{"formula": "A15 V3Ge", "sg": "Pm-3n", "case": "uniaxially strained by -1% along [001]", "xc": "TM", "V/N [Å3/atom]": 13.2, "observed": "unstrained V3Ge (Pm-3n): volume = 13.55 Å³/atom (diffraction)"}
{"formula": "HfTiSe2Te2", "sg": "Pm", "case": "+1.5% biaxial strain in the (100) plane", "xc": "vdW-DF-C09", "V/N [Å3/atom]": 25.5}
{"formula": "Cu2 Mg1 S2 Se2 Sn1", "sg": "C2", "xc": "SevenNet-l3i5 (machine-learned potential)", "V/N [Å3/atom]": 22.9}
{"formula": "Au6 Cd1 Pd1", "sg": "I4/mmm", "xc": "rVV10", "V/N [Å3/atom]": 18.5}
{"formula": "N4 Sc2 Zn1 Zr1", "sg": "I-4", "xc": "DFT-HSE06", "V/N [Å3/atom]": 14.1}
{"formula": "Ta4Mo3", "sg": "I4/mmm", "xc": "EAM (force field)", "V/N [Å3/atom]": 16.9}
{"formula": "S8 Sn3 Ti1", "sg": "R-3m", "xc": "PET-MAD-S 1.6 (machine-learned potential)", "V/N [Å3/atom]": 22.9}
{"formula": "Al1 F3", "sg": "Pm-3m", "xc": "DFT-r2SCAN", "V/N [Å3/atom]": 11.6, "observed": "Al1 F3 (R-3c): volume = 10.92 Å³/atom (diffraction)"}
{"formula": "NaLi2BiBr6", "sg": "R-3", "xc": "DFT-PBEsol", "V/N [Å3/atom]": 28.8}
{"formula": "La3LuO6", "sg": "P3m1", "xc": "r²SCAN+D3(BJ)", "V/N [Å3/atom]": 15.3}
{"formula": "Ba1 O6 Pb2 Ti1", "sg": "P4mm", "xc": "mBEEF", "V/N [Å3/atom]": 15.0}
{"formula": "In1 Pt1 Zr1", "sg": "P6_3/mmc", "xc": "DFT-PBEsol", "V/N [Å3/atom]": 19.0}
{"formula": "VCr2", "sg": "I4/mmm", "xc": "DFT-HSE06", "V/N [Å3/atom]": 11.6}
{"formula": "Br1 Te1 Y1", "sg": "Pmmn", "xc": "DFT (LDA)", "V/N [Å3/atom]": 32.3}
{"formula": "Al3 As4 Ga1 In2 P2", "sg": "Cm", "xc": "DFT-HSE06", "V/N [Å3/atom]": 23.8}
{"formula": "P1 Sb1 Si2 Ta1 V1", "sg": "P4mm", "xc": "DFT-r2SCAN", "V/N [Å3/atom]": 15.8}
{"formula": "Au5 Pd3 Pt4", "sg": "Cm", "xc": "EAM (force field)", "V/N [Å3/atom]": 15.7}
{"formula": "Ge2 Pt1", "sg": "Pnnm", "xc": "HSE12s", "V/N [Å3/atom]": 17.5, "observed": "volume = 17.39 Å³/atom (diffraction)"}
{"formula": "WZnAl2", "sg": "I-4m2", "case": "+2% biaxial strain in the (001) plane", "xc": "DFT-HSE06", "V/N [Å3/atom]": 15.0}
{"formula": "Bi1 Mg1 O3", "sg": "R3", "xc": "MS0", "V/N [Å3/atom]": 12.7}
{"formula": "Al3 Pb1 Ta2", "sg": "Fmmm", "xc": "PET-MAD-S 1.6 (machine-learned potential)", "V/N [Å3/atom]": 22.0}
{"formula": "LuOH", "sg": "R-3m", "xc": "DFT-HSE06", "V/N [Å3/atom]": 11.8}
{"formula": "BaAu2Ga2", "sg": "I4/mmm", "xc": "vdW-DF2", "V/N [Å3/atom]": 27.1}
{"formula": "Al1 Cu1 Ni1 Zr1", "sg": "P-6m2", "xc": "vdW-DF3-opt1", "V/N [Å3/atom]": 14.7}